DFT results

When a 2D form of SnPtS3Se (+6% uniaxial strain along the shortest lattice vector) is calculated with PBE, the energy relative to the unstrained structure is 29.68 meV atom⁻¹ and the in-plane uniaxial stress (+ tensile, − compressive) is 4.024 N/m.
As measured, ScNi2 (Fd-3m) has a = 6.906 Å (diffraction). When C15 ScNi2 is calculated with PBEsol, the lattice constant a is 6.813 Å, the crystal density is 6.820 g/cm3, the average nearest-neighbor distance is 2.547 Å, the shortest Sc–neighbor distance in the first coordination shell is 2.824 Å and the longest Sc bond length in the first coordination shell is 2.950 Å.
We ran SevenNet-0 (machine-learned potential) on EuGa3Al (#107) and found that its K0 is 51 GPa.
Measurements on Rh (Fm-3m) find a band gap of 0 eV (a metal, no gap). When hexagonal close-packed metallic rhodium is calculated with r²SCAN, the computed E_gap is 0.00 eV.
We ran SevenNet-l3i5 (machine-learned potential) on Ir2ZnC2 (I4/mmm) (remark: doubtful: it relaxed to a cell whose proportions differ from the given one's by over 8%) and found that its formation energy per atom is 0.61 eV per atom.
We ran PBE on a 2D form of WSnTe4 and found that its work function is 4.70 eV.
When Cu2CdSnO4 (#164) (-0.8% isotropic strain within the (11-20) plane) is calculated with MACE-MPA-0 (machine-learned potential), the energy relative to the unstrained structure is 1.145 meV atom⁻¹ and the average in-plane stress (σxx + σyy)/2 (tensile > 0) is -1.538 GPa.
When LaGeNO2 (#24) is calculated with optB88-vdW (remark: doubtful: it includes the strain energy of another functional's geometry), the formation energy per atom is -2.02 eV per atom.
We ran MACE-MPA-0 (machine-learned potential) on ordered Cd0.5Mg0.5Cl2 (#82) (remark: doubtful: it relaxed to a cell whose proportions differ from the given one's by over 8%) and found that its modulus of rigidity (Hill average) is 2.94 GPa, its Young's modulus (Voigt–Reuss–Hill average) is 7.40 GPa, its elastic tensor component C11 is 8.23 GPa, its elastic tensor component C12 is 1.48 GPa, its elastic tensor component C13 is 5.00 GPa and its elastic tensor component C33 is 9.62 GPa.
We ran LDA on FeNi2Ge (P4/mmm) (+2% biaxial strain in the (001) plane) (remark: not the ground state) and found that its near-Fermi-level density of states (DOS, window half-width ≈ 0.2 eV) is 0.891 states/eV per atom, its average vF is 1.890 10⁵ m/s, its degree of spin polarisation around EF is -66.05 % and its largest atomic spin magnetic moment is 2.131 μB.
We ran LDA on lanthanum ditelluride (#205) (remark: doubtful) and found that its near-Fermi-level density of states (DOS, window half-width ≈ 0.4 eV) is 0.847 states/eV per atom.
When a sheet of SnO2 (+2% uniaxial strain in its plane, at right angles to a shortest lattice vector, other dimensions held) is calculated with PBEsol, the electron effective mass is 0.35 m_e.
We ran PBE on Y2TaPO8 (#8) and found that its computed E_gap is 2.78 eV.
When Na2HgO2 (#139) (+1.6% isotropic strain within the (001) plane) is calculated with PBE (remark: doubtful), the direction-averaged hole mass mh (harmonic mean) is 1.952 m_e.
When MgBe2As2 (P-3m1) is calculated with PET-OMat-S (machine-learned potential), the V/N is 16.1 A^3/atom.
We ran PBE+D3 on lithium indium ditelluride (#166) (remark: doubtful) and found that its near-Fermi-level density of states (DOS, window half-width ≈ 0.2 eV) is 0.218 states/eV per atom.
When Li2Pt5Zn5 (#35) is calculated with r²SCAN, the computed E_gap is 0.00 eV.
We ran PBE on η-AuSn4 (#68) (-1.2% isotropic strain within the (100) plane) and found that its near-Fermi-level density of states (DOS, window half-width ≈ 0.2 eV) is 0.440 states/eV per atom, its energy relative to the unstrained structure is 1.645 meV atom⁻¹ and its average in-plane stress (σxx + σyy)/2 (tensile > 0) is -0.987 GPa.
We ran PBEsol on GaAl2N3 (P3m1) and found that its V/N is 10.8 A^3/atom.
We ran PET-OMAD-S (machine-learned potential) on GeSiO4 (P2) and found that its V/N is 13.2 A^3/atom.
When Ba2HfS4 (#139) (+1.5% isotropic strain within the (100) plane) is calculated with HSEsol, the computed E_gap is 1.62 eV.
We ran LDA on Mn2Co4SnSb (#166) and found that its formation energy per atom is -0.04 eV per atom.
When Pd2CuPb (#187) (at a pressure of 4 GPa) is calculated with PBEsol, the near-Fermi-level density of states (DOS, window half-width ≈ 0.2 eV) is 0.544 states/eV per atom.
When LaN (Fm-3m) is measured, the volume is 18.50 Å³/atom (diffraction). When rock salt lanthanum mononitride (#225) is calculated with PBEsol, the V/N is 18.3 A^3/atom.
When Sc5AlN6 (R32) is calculated with HSE06, the computed E_gap is 1.74 eV.
We ran PBE+U on TlMnO2F2 (#15) and found that its largest atomic spin magnetic moment is 3.900 μB.
When ordered In0.25Ga0.75Sb (#160) is calculated with r²SCAN (remark: without LO-TO splitting), the highest phonon wavenumber at q = 0 (without LO–TO splitting) is 219 cm^-1.
We ran PBEsol on GeSiC2 (R3m) (on the lattice of SnSiC2) and found that its computed E_gap is 1.42 eV.
When NbCd (#51) is calculated with TPSS, the near-Fermi-level density of states (DOS, window half-width ≈ 0.2 eV) is 0.793 states/eV per atom and the average vF is 3.620 10⁵ m/s.
We ran PBEsol on lead(II) metasilicate (#221) and found that its lowest zone-center optical phonon frequency (negative if imaginary) is 138.0 cm^-1.
We ran PBEsol on a 2D form of Mo3S4Te2 (uniaxially strained by +1.6% along a shortest lattice vector, transverse dimensions unchanged) and found that its energy relative to the unstrained structure is 2.614 meV atom⁻¹ and its in-plane uniaxial stress (+ tensile, − compressive) is 1.845 N/m.
When CdI2-type hafnium(IV) selenide (-0.5% isotropic strain within the (0001) plane) is calculated with PBE+D3(BJ), the lowest zone-center optical phonon frequency (negative if imaginary) is 98.92 cm^-1.